Calculated properties

- beta-MgMoO4 [C2/m], chlorine atom occupying an oxygen lattice site, site 8j at 0.14 0.36 0.61: r²SCAN with HSE06 band edges (+/0) thermodynamic transition level above the valence band edge 3.34 eV, (+/0) thermodynamic transition level below the conduction band edge 1.86 eV, (0/-) thermodynamic transition level above the valence band edge 4.65 eV, (0/-) thermodynamic transition level below the conduction band edge 0.55 eV
- 2H-WTe2, thulium atom occupying a tungsten lattice site: r²SCAN+rVV10 with HSE06 band edges (remark: further charges may be stable) number of unpaired non-4f electrons (q = +1) 0.00, number of unpaired non-4f electrons (q = 0) 1, number of unpaired non-4f electrons (q = -1) 2
- Nb2NiRuSn2 [I-42d], tin vacancy: r²SCAN with HSE06 band edges (remark: further charges may be stable) unpaired-electron count n_unp at a net charge of +2 0.00, unpaired-electron count n_unp at a net charge of +1 1, unpaired-electron count n_unp at a net charge of 0 2
- Ba2MgC6O6N6 [R-3]: r2SCAN meta-GGA V/N 11.4 A^3/atom [observed: volume 11.37 Å³/atom (153 K, diffraction)]
- Ba2Pt2Ag [Immm], (101) surface plane, outermost layer a half-occupied layer of Ag, subsurface Ba: r2SCAN meta-GGA isotropic part of the surface stress tensor (positive for tension) 1.4 N/m
- alpha-quartz-type AlPO4, beryllium atom occupying an aluminum lattice site: HSE06 hybrid DFT (remark: further charges may be stable) (0/-) thermodynamic transition level above the valence band edge 1.36 eV, (0/-) thermodynamic transition level below the conduction band edge 6.35 eV
- Y4GeTe4 [C2/m], germanium interstitial, in the growth that favours it most: r²SCAN+rVV10 with HSE06 band edges (remark: further charges may be stable) E_form at the VBM (q = +2) 0.83 eV, E_form at the VBM (q = +1) 0.97 eV, E_form at the VBM (q = 0) 1.14 eV
- SrPdP [P63/mmc], (10-12) surface, ending in PdP over 2 Sr: r2SCAN meta-GGA isotropic part of the surface stress tensor (positive for tension) 0.4 N/m
- diamond-cubic C, Al(i) migration, singly positive: RPA+ on r²SCAN's orbitals 3D migration barrier 0.49 eV
- W0.5Mo0.5Se2 [P63/mmc], chemically disordered alloy: r²SCAN+rVV10 formation enthalpy -0.69 eV per atom
- filled skutterudite CeFe4P12, phosphorus vacancy, in the growth that favours it most: r²SCAN with HSE06 band edges E_form at the VBM (q = +3) 3.00 eV, E_form at the VBM (q = +2) 2.34 eV, E_form at the VBM (q = +1) 2.75 eV
- Ga2SnSe4 [Cccm], (011) surface plane, outermost layer 2 Se, subsurface Ga, from the bulk band edges: r²SCAN+rVV10 electron affinity 4.31 eV
- LiAu2Br5 [P1]: r²SCAN+rVV10 calculated Eg^dir (with SOC) 0.78 eV
- Na3In(PO4)2 [C2/m], (111) surface, ending in half a plane of Na over O: r2SCAN meta-GGA surface energy γ 0.67 J/m²
- HfO2 [Pca21], silicon atom occupying a hafnium lattice site: r²SCAN with HSE06 band edges (remark: further charges may be stable) unpaired-electron count n_unp at a net charge of 0 0.00, unpaired-electron count n_unp at a net charge of -1 1, unpaired-electron count n_unp at a net charge of -2 0.00
- bcc Cr: r2SCAN meta-GGA V/N 13.0 A^3/atom [observed: volume 11.99 Å³/atom (diffraction)]